Ti2CS2 (space group I4/mmm), at 6 GPa
functional: PBE+D3(BJ)
lattice constant a: 4.021 Å
lattice constant c: 9.221 Å
density: 3.828 g/cm³
mean distance to the nearest neighbour: 2.207 Å
shortest distance from C to its first shell of neighbours: 2.011 Å
longest distance from C to its first shell of neighbours: 2.011 Å

Mg2GaVP4 (space group I-4, #82), +2% (100) biaxial strain
functional: r²SCAN+D3(BJ)-ATM
volume: 22.1 Å³/atom

RuFe3Si4 (space group R3, #146), under biaxial strain of +1% in the (0001) plane, other dimensions fixed
functional: DFT (PBEsol)
energy relative to the unstrained cell: 3.709 meV/atom
mean in-plane stress, positive in tension: 5.279 GPa

Cd2SeTe (space group P3m1, #156)
functional: PBE+D3
volume: 32.1 Å³/atom

MnS2 (manganese disulphide) (space group Pnnm, #58), +4.5% (001) biaxial strain
functional: r2SCAN meta-GGA
net moment: 0.00 μB/atom

B2 YZn (space group Pm-3m)
functional: DFT (PBEsol)
volume: 21.8 Å³/atom
lab value: volume 22.56 Å³/atom (diffraction)

CsTiOSe (space group Pmm2, #25)
functional: DFT (PBEsol)
density: 4.377 g/cm³
mean distance to the nearest neighbour: 2.308 Å
lattice constant a: 3.551 Å
lattice constant b: 4.270 Å
lattice constant c: 6.899 Å
mean distance from the Cs site to its 2 nearest neighbours: 2.936 Å

NaNO2 (space group Imm2), +1.6% uniaxial strain along [010], other dimensions held
functional: CHGNet 0.3.0 (machine-learned potential)
remark: doubtful: it relaxed to a cell whose proportions differ from the given one's by over 8%; without LO-TO splitting
top optical phonon: 1272 cm-1
lab value: unstrained NaNO2 (Imm2): highest zone-centre phonon 1327 cm⁻¹ (powder, Raman)

La2ScBiO6 (space group Fm-3m, #225)
functional: MACE-MPA-0 (machine-learned potential)
lowest optical phonon at the zone centre (negative if imaginary): -288.0 cm⁻¹

WMoP2F2 (space group P-6m2, #187)
functional: PBE+D3(BJ)
energy of formation: -0.42 eV/atom

GeTe (germanium monotelluride), freestanding sheet
functional: WC
electron affinity: 3.48 eV

In2B2N3As (space group P-6m2, #187)
functional: DFT-LDA
volume: 12.9 Å³/atom

FeCo2Pt (space group Pmmm)
functional: DFT (PBEsol)
net moment: 1.56 μB/atom

SrCaZr2O6 (space group P4/mmm, #123)
functional: DFT (PBEsol)
remark: doubtful: it includes the strain energy of another functional's geometry
energy of formation: -3.28 eV/atom

Cd3Zn3C2Te2 (space group Cmm2, #35), +2.4% (001) biaxial strain
functional: DFT (PBE)
remark: doubtful
density of states within about 0.2 eV of the Fermi level: 0.220 states/eV per atom

MnGa (space group Pm-3m, #221), constrained to the MnNi lattice
functional: r2SCAN meta-GGA
net moment: 0.00 μB/atom

cinnabar mercuric telluride
functional: GW (G0W0@PBE)
computed smallest direct gap: 0.918 eV
lab value: HgTe (F-43m): band gap 0.0 eV (300 K)

W2MoGe3Si3 (space group I4mm), +1% biaxial strain in the (001) plane
functional: PET-MAD-S 1.6 (machine-learned potential)
volume: 14.4 Å³/atom

SiGe (space group Pmma, #51), uniaxial strain ∥ [001]: -2.4%
functional: Tersoff (force field)
volume: 21.1 Å³/atom

AgLiTa2S6 (space group Cmmm, #65)
functional: r2SCAN meta-GGA
energy of formation: -0.81 eV/atom

Li5PS4Cl2 (space group Amm2, #38)
functional: DFT (PBEsol)
static permittivity: 10.7

4H-carborundum (space group P63mc, #186), P63mc (form 2) before relaxation
functional: DFT (PBEsol)
energy of formation: -0.27 eV/atom
lab value: formation enthalpy -66.6 kJ/mol (4H)

wurtzstannite CZGS
functional: DFT (PBEsol)
computed smallest direct gap: 0.557 eV
lab value: smallest direct gap 2.38 eV (300 K, electrolyte electroreflectance)

Mg2ZrTiO6 (space group I4/m, #87)
functional: DFT (PBEsol)
remark: without LO-TO splitting
top optical phonon: 885 cm-1